First-principles data

Task: estimate the optB88-vdW result for KLaSn₂O₆ (#121) (+2% biaxial strain in the (001) plane, other dimensions held).
Answer: computed smallest direct gap 1.113 eV

Task: estimate the MACE-MPA-0 (machine-learned potential) result for WCo2Cu (I4/mmm).
Answer: elastic constant C44 155.5 GPa, Poisson's ratio (Hill average) 0.316, longitudinal speed of sound in a polycrystal 5.516 km/s, transverse speed of sound in a polycrystal 2.862 km/s and elastic Debye temperature 416.4 K

Task: estimate the hybrid DFT (HSE06) result for PdPtMnTe6 (P312).
Answer: computed band gap 0.00 eV

Task: estimate the TASK result for In5GaP3Sb3 (Pmm2) (remark: doubtful).
Answer: extinction coefficient at 589 nm 0.468

Task: estimate the DFT (PBEsol) result for CoPt₂Pd₅ (#139) (spins alternating (001) planes).
Answer: computed band gap 0.00 eV

Q: What does SCAN give for C₈H₆S₂ (#14)?
A: The hole mass (harmonic mean over directions) is 4.936 m_e.

Q: What does vdW-DF-cx give for Ba₂LaRuO₆ (#2)?
A: The largest spin moment on one atom is 1.871 μB.
In the lab, Ba2LaRuO6 (P-1) shows an ordered moment of 1.96 μB (powder, for Ru, neutron diffraction).

Q: What does HSE06+D3(BJ) give for ZrNb₂WSe₈ (#25) (on the lattice of VNb2WSe8) (remark: doubtful: the cells may be in different spin or electronic states, so their differences needn't come from the stated change)?
A: The density of states within about 0.4 eV of the Fermi level is 0.393 states/eV per atom.